{"compound": "ZrP2O7 (zirconium pyrophosphate)", "space_group": "Pnnm", "method": "hybrid DFT (HSE06)", "atomic volume [A^3/atom]": 15.6, "measured": "ZrP2O7 (Pbca): volume 14.01 Å³/atom (diffraction)"}
{"compound": "LaAu3In4", "space_group": "P4/mmm", "method": "DFT (r2SCAN)", "bulk modulus K [GPa]": 84}
{"compound": "Ho4InS2", "space_group": "Cmcm", "system": "(023) face", "method": "r2SCAN+rVV10", "electron work function [eV]": 3.29}
{"compound": "Te (tellurium)", "space_group": "P3_121", "method": "DFT (r2SCAN)", "atomic volume [A^3/atom]": 36.4, "measured": "volume 33.77 Å³/atom (diffraction)"}
{"compound": "Sc4Mn4Si7", "space_group": "I4/mmm", "method": "DFT (r2SCAN)", "magnetization M [μ_B/atom]": 0.00}
{"compound": "P2Te3", "space_group": "C2/m", "method": "r2SCAN with spin-orbit coupling", "r²SCAN bandgap Eg with SOC [eV]": 0.08}
{"compound": "Ge3Te4", "space_group": "R-3m", "method": "r2SCAN+rVV10", "magnetization M [μ_B/atom]": 0.00}
{"compound": "zinc-blende cadmium sulfide", "space_group": "F-43m", "method": "hybrid DFT (HSE06)", "theoretical minimum vertical gap between the valence and conduction bands [eV]": 2.10, "density [g/cm^3]": 4.70, "energy relative to competing phases [meV per atom]": -429, "measured": "band gap 2.42 eV (sphalerite, 298 K), density 4.82 g/cm³ (cubic)"}
{"compound": "Pb2HfTiO6", "space_group": "I4mm", "method": "hybrid DFT (HSE06)", "theoretical minimum vertical gap between the valence and conduction bands [eV]": 3.87}
{"compound": "tetragonal lithium manganese(III) oxide", "space_group": "I4_1/amd", "method": "DFT (r2SCAN)", "atomic volume [A^3/atom]": 9.2, "measured": "volume 9.22 Å³/atom (diffraction)"}
{"compound": "KNaMg2Si4O10F2", "space_group": "C2/m", "method": "DFT (r2SCAN)", "bulk modulus K [GPa]": 74}
{"compound": "V3Mn4Al", "space_group": "Pmmm", "method": "DFT (r2SCAN)", "G [GPa]": 84, "Young's modulus [GPa]": 196}
{"compound": "Li2In(HPO4)(PO4)", "space_group": "P2_1", "system": "(101) face", "method": "DFT (r2SCAN)", "ionisation energy [eV]": 7.17}
{"compound": "HgCd2O3", "space_group": "R-3m", "method": "AFQMC on cohesion (against r2SCAN)", "AFQMC correction to the cohesive energy [eV/atom]": -0.02}
{"compound": "Er3Co2Ga4", "space_group": "P-6", "system": "(12-31) face", "method": "DFT (r2SCAN)", "surface energy [J/m²]": 1.47}
{"compound": "Sr2WO5", "space_group": "P1", "method": "hybrid DFT (HSE06)", "E_form [eV/atom]": -2.67}
{"compound": "LaPt2Si2", "space_group": "I4/mmm", "method": "DFT (r2SCAN)", "magnetization M [μ_B/atom]": 0.00}
{"compound": "ZnMn2S4", "space_group": "Fd-3m", "method": "DFT (r2SCAN)", "largest local moment [Bohr magnetons]": 3.83, "saturation magnetization [T]": 0.72, "abs((N_↑ − N_↓)/(N_↑ + N_↓)) at EF [%]": 100, "energy by which FM order is favored over the best competing order [meV per magnetic atom]": 9}
{"compound": "BaLa3MgAlO8", "space_group": "Amm2", "method": "hybrid DFT (HSE06)", "theoretical minimum vertical gap between the valence and conduction bands [eV]": 4.16, "theoretical band gap including spin-orbit coupling [eV]": 4.02, "density [g/cm^3]": 6.44, "energy relative to competing phases [meV per atom]": 50}
{"compound": "Sc4H7", "space_group": "P-43m", "system": "(221) face", "method": "DFT (r2SCAN)", "surface energy [J/m²]": 1.22}
{"compound": "Ti10Al3Sb3", "space_group": "Fmm2", "method": "DFT (r2SCAN)", "E_form [eV/atom]": -0.51}
{"compound": "MgCdSi2P4", "space_group": "I-4", "system": "(100) face", "method": "DFT (r2SCAN)", "surface energy [J/m²]": 1.13}
{"compound": "Na2MgH4", "space_group": "I4/mmm", "method": "hybrid DFT (HSE06)", "theoretical minimum vertical gap between the valence and conduction bands [eV]": 5.06}
{"compound": "BaLaMgRuO6", "space_group": "I-4", "method": "hybrid DFT (HSE06)", "theoretical VBM–CBM gap [eV]": 2.46}